DFT results

## Ba₂NiGa [R3m]
r2SCAN+rVV10 results
largest site-resolved magnetic moment: 0.06 Bohr magnetons
magnetization: 0.00 T
magnitude of the spin polarization at the Fermi level: 0.00 %

## Cu2SiSe2S [Cmc21]
strained cells' levels (r2SCAN, without spin-orbit coupling) results
deformation potential constant E_1 for electrons: 6.2 eV

## MgCdZn₂Te₄ [I4̄2m]
r2SCAN meta-GGA results
mass density: 5.13 g/cm^3
decomposition energy (negative if stable): 16 meV/atom
E_coh: 2.53 eV atom⁻¹

## Cs3LuI6 [C2], (001) surface
r2SCAN+rVV10 results
remark: perhaps lowered by a distortion
surface energy σ: 0.20 J/m²

## LiNi₉O₁₀ [P1̄], transition: Curie
r2SCAN meta-GGA results
energy of the disordered local moment (DLM) state above the ordered state: 64 meV per spin
ratio of spin-disordered to spin-ordered local moment magnitude: 102 %
pressure change on spin disordering: 1.2 GPa

## DySbO₄ [P1̄]
HSE06 hybrid DFT results
remark: 4f levels left out
calculated bandgap: 4.26 eV

## AsPO₅ [P4₁2₁2]
r2SCAN meta-GGA results
r2SCAN Boltzmann-transport lattice thermal conductivity κ_l along the best-conducting direction at 300 K: 15.52 W/(m·K)

## YSc₃O₆ [P2₁/m]
Boltzmann equation in the hybrid HSE06 results
relative coherence contribution to the lattice thermal conductivity at 300 K (BTE, HSE06): 11.00 %
κ_L,max/κ_L,min (HSE06, 300 K): 1.92
HSE06 lattice thermal conductivity along the least conductive direction at 300 K: 4.56 W/(m·K)
mode-averaged phonon linewidth normalized by frequency at 300 K with the HSE06 hybrid functional: 1.9 %
HSE06-BTE ⟨κ_l⟩ at 300 K: 6.34 W/(m·K)

## CsSmMnSe3 [Cmcm]
r2SCAN+rVV10 results
V/N: 31.0 A^3/atom
expt.: volume = 31.32 Å³/atom (153 K, diffraction)

## Mg2CrO4 [Fd-3m]
r2SCAN+U results
V/N: 10.2 A^3/atom

## Hf₂CSe MAX phase, wavelength: 633, thickness: 10
r2SCAN+rVV10 results
b* component in CIE L*a*b* color space: 11
chroma C*: 12
solar-weighted absorptance of a planar surface: 48 %
daylight transmittance at a film thickness of 10 nm: 39 %
spectral width of the hyperbolic region: 0.00 eV
reflectance contrast between polarisations at 633 nm: 20 points

## orthorhombic copper(II) sulphide
DFT (PBEsol) results
Allen–Dynes logarithmic average frequency: 9.5 meV
product λ⟨ω²⟩ of EPC constant and mean square phonon frequency: 118 meV²

## Fe₂CoB₂ [Cmmm]
r2SCAN meta-GGA results
mass density: 7.18 g/cm^3
decomposition energy (negative if stable): 81 meV/atom
E_coh: 5.47 eV atom⁻¹
DOS(E_F): 0.62 per eV per atom

## Ca3MgO [Pm-3m]
r2SCAN meta-GGA results
Drude momentum relaxation time of electrons at 300 K in r2SCAN, with any spin-orbit coupling correction included: 19.7 fs
ρ_ph(77 K) from Ziman's resistivity formula: 2.44 μΩ cm
unscreened plasma frequency (r2SCAN, spin-orbit corrected where applicable): 3.88 eV
(1/ρ)(dρ/dT) of the phonon-limited resistivity at 300 K in r2SCAN with any SOC correction: 0.366 % per K
resistivity anisotropy ρ_max/ρ_min (r2SCAN, with any spin-orbit correction): 1.00
phonon-limited resistivity at 300 K along the most conductive direction (r2SCAN, with any spin-orbit correction): 16.45 μΩ cm

## Sr₂Pt₃Si₅ [Ibam]
r2SCAN meta-GGA results
spectral width of the hyperbolic region: 0.00 eV
chroma C*: 6
L* value: 74
redness (a*): 3
b* component in CIE L*a*b* color space: 5
lowest of the three principal plasma energies: 2.90 eV

## Ta₅Mo [P4/mmm]
r2SCAN meta-GGA results
net magnetization: 0.00 μ_B/atom

## rhombohedral barium metatitanate(123̄2) [R3m]
r2SCAN meta-GGA results
surface energy σ: 1.06 J/m²

## Ti₃O₃N₂ [Cmcm], temperature: 300, grain: 20, mass of: Ti, mass: 91.2
Boltzmann equation in the hybrid HSE06, with Ti's mass set to 91.2 results
average lattice thermal conductivity at 300 K from the Boltzmann transport equation (HSE06, mass of one element changed): 9.36 W/(m·K)
κ_L along the highest-κ_L direction with one element's mass modified (BTE, HSE06, 300 K): 10.49 W/(m·K)
HSE06 Boltzmann-transport lattice thermal conductivity κ_l along the poorest-conducting direction at 300 K after mass substitution on one element: 7.67 W/(m·K)
κ_L,max/κ_L,min at 300 K (HSE06 phonon BTE, mass of one element altered): 1.37
HSE06-BTE mean phonon thermal conductivity κ_ph at 300 K with no isotope disorder and the mass of one element substituted: 9.41 W/(m·K)
mean relative phonon linewidth at 300 K (BTE, HSE06, one element's mass changed): 2.66 %

## MgAuO₂ [Cmmm]
r2SCAN meta-GGA results
mass density: 8.79 g/cm^3
decomposition energy (negative if stable): 68 meV/atom
E_coh: 4.19 eV atom⁻¹
DOS(E_F): 0.12 per eV per atom

## BaRh₂Ga₂(111) [Fddd]
r2SCAN meta-GGA results
surface energy σ: 0.95 J/m²

## Zr₆MnZn₅ [Immm]
r2SCAN meta-GGA results
spectral width of the hyperbolic region: 0.00 eV
chroma C*: 2
L* value: 78.8
redness (a*): -1
b* component in CIE L*a*b* color space: 2
lowest of the three principal plasma energies: 2.00 eV

## ZnZrNb₂O₈ [P2]
r2SCAN+rVV10 results
maximum acousto-optical figure of merit n⁶p²/(ρv³) for longitudinal sound waves: 1.40 10⁻¹⁵ s³/kg
highest value of the Brillouin figure n⁷p²/(ρv): 156 10⁻⁹ m² s/kg
mean refractive index change per unit pressure: 1.40 10⁻³ per GPa
largest stress-optical coefficient: 10.26 per TPa

## Zn₂NiSeO₆(112̄6) [R3]
r2SCAN+U results
remark: may be polar
surface energy σ: 1.16 J/m²

## Ba₂CuCr₂F₁₄ [C2/c]
r2SCAN+U results
V/N: 14.1 A^3/atom

## Ce3Os [Pnma]
r2SCAN meta-GGA results
rigidity modulus: 15 GPa
E-modulus: 40 GPa

## Ti₃Cu₂O(100) [P4₁32]
r2SCAN meta-GGA results
surface energy σ: 2.08 J/m²

## Ag2BeSnSe4 [I-42m]
r2SCAN+rVV10 results
net magnetization: 0.00 μ_B/atom

## Ca₃Ag₆In₅ [Immm]
r2SCAN meta-GGA results
rigidity modulus: 16 GPa
E-modulus: 45 GPa

## sulvanite-type Cu₃NbTe₄(111)
r2SCAN+rVV10 results
remark: may be polar
surface energy σ: 0.72 J/m²

## MgPt7 [Fm-3m]
r2SCAN+rVV10 results
mass density: 19.18 g/cm^3
decomposition energy (negative if stable): -18 meV/atom
E_coh: 5.92 eV atom⁻¹
DOS(E_F): 1.12 per eV per atom

## Mg₄VO₅ [C2/m], temperature: 300, grain: 50
r2SCAN+U results
remark: without scattering by spins
directionally averaged isotopically pure lattice thermal conductivity κ_lat at 300 K from the Boltzmann transport equation with r²SCAN+U: 30.30 W/(m·K)
r2SCAN+U phonon thermal conductivity in the a direction at 300 K from Boltzmann transport theory: 27.55 W/(m·K)
lattice thermal conductivity along the c axis at 300 K (BTE, r2SCAN+U): 25.72 W/(m·K)

## TiSnTe4 [Cmc21]
Boltzmann equation in r2SCAN+rVV10 results
remark: relaxed again to a volume 11% larger than its try's
wave-like tunneling fraction of the lattice thermal conductivity at 300 K from the Boltzmann transport equation with r2SCAN: 3.45 %
r2SCAN Boltzmann-transport lattice thermal conductivity anisotropy (highest/lowest direction) at 300 K: 6.17
κ_lat along the lowest-conductivity axis (T = 300 K, BTE, r²SCAN): 0.61 W/(m·K)
average phonon linewidth-to-frequency ratio at 300 K from the Boltzmann transport equation with r2SCAN: 2.21 %
lattice thermal conductivity (κ_xx + κ_yy + κ_zz)/3 at 300 K (r2SCAN, BTE): 1.87 W/(m·K)